DFT results

Within PBEsol, V4W2MnFe (space group Pmm2) is found to have a calculated VBM–CBM gap of 0.00 eV.
Within HSE06, monoclinic Ba2Mg4CoPt intermetallic (space group C2/m) (2 + 2 superlattice) is found to have a density of states within about 0.4 eV of the Fermi energy of 0.472 states/eV per atom, a degree of spin polarisation around E_F of 0.39 % and a maximum spin magnetic moment on a single atom of 1.929 μ_B.
Within HSEsol, A15 V3Sn is found to have a calculated VBM–CBM gap of 0.00 eV. Experiment gives it a band gap of 0 eV (a metal, no gap).
SrMg2Ge2 (space group I4/mmm) was studied in r2SCAN, where its mass density equals 4.015 g/cm^3, its average nearest-neighbor distance equals 2.822 angstrom, its a equals 4.514 angstrom, its lattice parameter c equals 11.43 angstrom and its Ge–neighbour distance averaged over the 5 closest atoms equals 2.714 angstrom.